Simulation summary

Compound, Symmetry, Case, Functional, Calculated bandgap energy [eV], measured
tetragonal AgIn₄La₅, P4/mmm, "(110) facet, 5.2 Å film", r2SCAN+SOC, 0.00, -
orthorhombic CuLaZr, Cmcm, -, HSE, 0.00, -
tetragonal Au₄BiPd₅, P4/mmm, -, HISS, 0.00, -
CrHfP, -, "(001)-oriented film, about 8 Å thick, with Zr for the outermost Hf", r²SCAN, 0.00, -
Zn4PS2Cl, I4/mmm, -, HSE, 0.00, -
Cs2PoAt6, Fm-3m, "(111) surface, 13.8 Å film", TASK, 2.01, -
rhombohedral Br₆CaLiMgNa, R3, -, GW (G0W0@HSE06), 6.99, -
cubic Cl₆Fr₂InSc, Fm3̄m, "(110) facet, 15.4 Å film", r²SCAN, 2.98, -
rhombohedral Se₂Y₃, R3̄c, "(101̄1) facet, 14.2 Å film", HSEsol, 0.00, -
tetragonal AlIr₂W, P4/mmm, "(110) facet, 8.0 Å film", HSE, 0.00, -
MgLaPd2Ge2, P-3m1, "(10-10) surface, 15.0 Å film", HSE, 0.00, -
AlO₃Si, -, "(101̄0)-oriented film, about 8 Å thick (on the ordered crystal's own axes), with S for the outermost O", N12-SX, 4.21, -
monoclinic Cu₄Si₂Y₃, C2/m, -, r2SCAN+SOC, 0.00, -
monoclinic AgF₅Fr, C2/m, -, HISS, 0.00, -
tetragonal Fe₄Hf₅Mn, P4/mmm, "(110) facet, 4.4 Å film", HSE, 0.00, -
monoclinic Ni₆PtZn₂, C2/m, "(100) facet, 3.8 Å film", PBEsol+DMFT, 0.00, -
tetragonal AlCdCuHgSe₄, I4̄, -, r²SCAN, 0.44, -
trigonal HfTe₆Ti₂, P3̄1m, -, SCAN+rVV10, 0.00, -
NiCu5Al6, Cmmm, "(010) surface, 18.5 Å film", HSE, 0.00, -
monoclinic CNTa₄, C2/m, "(010) facet, 7.7 Å film", r2SCAN+D3(BJ), 0.00, -
monoclinic Mg₃Rh₂Zn₄, C2/m, "(100) facet, 4.2 Å film", HSE12s, 0.00, -
α-FSY, P4/nmm, "(100) facet, 20.5 Å film", HSE, 2.46, -
hcp Sn, P63/mmc, "(0001) surface, 16.0 Å film", MS0, 0.00, bulk Sn (Fd-3m): band gap 0 eV (at an unstated temperature)
GeSi5, P21/m, -, BEEF-vdW, 0.73, -